{"formula": "Al₂YLaO₆", "sg": "Imm2", "case": "under biaxial strain of +1% in the (001) plane", "xc": "DFT (LDA)", "calculated lowest direct band-gap energy E_dir [eV]": 4.141}
{"formula": "lutetium oxysulphide (Lu₂O₂S)", "sg": "P3̄m1", "xc": "LAK", "calculated lowest direct band-gap energy E_dir [eV]": 3.999, "experimental value": "band gap 4.48 eV (powder, diffuse reflectance)"}
{"formula": "matlockite (PbFCl)", "case": "P = 6 GPa", "xc": "GW (G₀W₀@PBE)", "calculated lowest direct band-gap energy E_dir [eV]": 5.422, "experimental value": "PbFCl (P4/nmm) at ambient pressure: band gap 5.2 eV (single crystal, reflection spectroscopy)"}
{"formula": "HfSi2N4", "sg": "Cc", "case": "-1.2% uniaxial strain along [100]", "xc": "PBE0@PBE", "calculated lowest direct band-gap energy E_dir [eV]": 3.994}